Within r2SCAN+D3, CaTi2O4-type magnesium chromite is found to have a spin moment per Cr atom of 2.33 Bohr magnetons. Experimentally, MgCr2O4 (phase not stated) has an ordered moment of 2.63 μB (for Cr, 4.2 K). Within SCAN, gamma-copper(I) bromide is found to have a C33 of 58.9 GPa, a C44 of 18.8 GPa and a C66 of 18.8 GPa. As measured, it has a C44 of 14.7 GPa. Within HSE06+D3, rubidium copper titanium sulfide (Rb2Cu2TiS4) (P42/mcm) is found to have an E_form of -1.22 eV atom⁻¹. Within BEEF-vdW, Ti3GeC2 (P63/mmc) is found to have an E_form of -0.82 eV atom⁻¹. Within optB88-vdW, gamma titanium aluminide is found to have a spin moment per Ti atom of 0.00 Bohr magnetons. Within PBE+D3, EuTiO3 (Pm-3m) is found to have a unit cell dimension a of 3.899 Å. Measurements on EuTiO3 (Pm-3m) find a = 3.904 Å (cubic perovskite). ErBiW2O9 (Pnma) was studied in revTPSS, where its volume equals 13.7 A^3/atom. Experiment gives it a volume of 13.79 Å³/atom (293 K, diffraction). Within B3LYP, Bi6Cu3S10I (Pnma) (on the r2SCAN structure) is found to have a calculated E_g^dir of 1.75 eV. Within r2SCAN0, Hf2SnC MAX phase (P63/mmc) is found to have a unit cell dimension a of 3.312 Å and a lattice parameter c of 14.469 Å. In experiments on Hf2SnC (P63/mmc), a = 3.32, c = 14.38 Å (MAX phase). Fe3Si (Fm-3m) was studied in r2SCAN+rVV10, where its unit cell dimension a equals 5.605 Å. In experiments on it, a = 5.67 Å (gupeiite). Within PBEsol, Li2SO4·H2O (P21) is found to have an E_form of -1.72 eV atom⁻¹. Measurements on Li2SO4·H2O (P21) find a formation enthalpy of -1730 kJ/mol for Li2SO4(H2O) (monoclinic, 298 K). NaInO2 (R-3m) (on the r2SCAN structure) was studied in mBJ, where its calculated bandgap equals 4.25 eV. Experimentally, it has a band gap of 3.9 eV (rhombohedral delafossite, powder, diffuse reflectance spectroscopy).